{"formula": "NbFe6Ge6", "sg": "P6/mmm", "case": "no spin", "xc": "r²SCAN+rVV10", "remark": "doubtful", "electronic DOS in a window of about ±0.4 eV centered on the Fermi energy [states/eV per atom]": 1.394}
{"formula": "trigonal Te", "sg": "P3121", "case": "-0.75% uniaxial strain along [11-20]", "xc": "r²SCAN", "average volume per atom [Å³/atom]": 36.0, "measured": "unstrained Te (P3121): volume 33.99 Å³/atom (diffraction)"}
{"formula": "MnO6Se2", "sg": "P2_1/c, monoclinic", "xc": "PBE+U", "largest atomic spin magnetic moment [Bohr magnetons]": 3.120}
{"formula": "Ba3S2Se", "sg": "P-6m2", "xc": "SCAN", "ΔE_f [eV/atom]": -2.35}